According to GFN1-xTB (tight binding), In5PAs4 [I-4m2] (+3% uniaxial strain along [110]) has a volume of 27.9 Å³/atom. According to DFT-PBE, CW [P6_3mc] has a volume of 12.7 Å³/atom. Measurements on CW (P-6m2) find a volume of 10.32 Å³/atom (diffraction). At the DFT-PBE level, Pb2Mg2SeTe3 [Pmmm] shows a volume of 30.5 Å³/atom. According to DFT (LDA), Cl2Mg [Pmma] has a volume of 21.4 Å³/atom. Measurements on Cl2Mg (P-3m1) find a volume of 22.68 Å³/atom (diffraction). At the DFT-PBEsol level, Hf3Ni2Si3 [Cmcm] (biaxial ε∥ = +2.4%, (100) plane) shows a volume of 15.3 Å³/atom. Experiment gives unstrained Hf3Ni2Si3 (Cmcm) a volume of 15.35 Å³/atom (diffraction). According to MACE-MPA-0 (machine-learned potential), Hf2Ag [I4/mmm] (at 3 GPa) has a volume of 20.1 Å³/atom. At the DFT (LDA) level, NiCuAl2 [R3m] shows a volume of 12.5 Å³/atom. At the DFT (LDA) level, ordered Zn0.5Hg0.5Te [P-4m2] (biaxial ε∥ = +0.5%, (001) plane) shows a volume of 30.8 Å³/atom. According to DFT-PBEsol, Br2ILi3 [I4/mmm] has a volume of 22.0 Å³/atom. At the SevenNet-l3i5 (machine-learned potential) level, Pt2AgCu5 [Cmmm] (-1.5% biaxial strain in the (010) plane) shows a volume of 13.5 Å³/atom. At the r²SCAN+D4 level, ordered Li3OCl0.5Br0.5 [P4/mmm] (+3.6% [001] uniaxial strain) shows a volume of 11.9 Å³/atom. According to MACE-MPA-0 (machine-learned potential), MnO2 [P4_2nm] (under 4 GPa) has a volume of 9.5 Å³/atom. Experimentally, MnO2 (P42/mnm) at ambient pressure has a volume of 9.21 Å³/atom (diffraction). According to PET-OMAD-S+D3(BJ) (machine-learned potential), tetragonal AgGaS2 (biaxial ε∥ = +2%, (001) plane) has a volume of 20.4 Å³/atom. As measured, unstrained AgGaS2 (I-42d) has a volume of 21.30 Å³/atom (diffraction). According to PW91, As2Cu3I2Ta [Cmm2] (biaxial ε∥ = -1.5%, (010) plane) has a volume of 25.2 Å³/atom. According to PET-MAD-S 1.6+D3(BJ) (machine-learned potential), O6Sr2TeZn [C2/m] (biaxial ε∥ = +0.75%, (001) plane) has a volume of 12.6 Å³/atom. At the TPSS level, B2 NiTi shows a volume of 13.2 Å³/atom. Experiment gives NiTi (P21/m) a volume of 13.64 Å³/atom (diffraction). At the DFT-PBE level, Cd4Zn2Se3Te3 [Cm] (-2.4% uniaxial strain along [010]) shows a volume of 30.4 Å³/atom. At the PET-MAD-S 1.6 (machine-learned potential) level, MgO3Zn2 [Imm2] (-2% [010] uniaxial strain) shows a volume of 11.7 Å³/atom. According to DFT (r2SCAN), quartz-type GeO2 has a volume of 13.7 Å³/atom. As measured, it has a volume of 13.53 Å³/atom (diffraction). According to DFT-PBEsol, ordered In0.5Ga0.5AlO3 [Cm] (biaxial ε∥ = +1.5%, (010) plane) has a volume of 11.1 Å³/atom. According to SevenNet-0 (machine-learned potential), ordered Zn0.5Hg0.5Se0.5Te0.5 [R3m] has a volume of 30.0 Å³/atom. According to PET-MAD-S 1.6 (machine-learned potential), GaAlAsSb [R3m] (+2% biaxial strain in the (10-10) plane) has a volume of 26.6 Å³/atom. At the DFT-PBEsol level, As3Ca2In3 [P4mm] (+0.5% [110] uniaxial strain) shows a volume of 23.1 Å³/atom. At the DFT-PBE level, TaTi [Cmmm] shows a volume of 17.7 Å³/atom.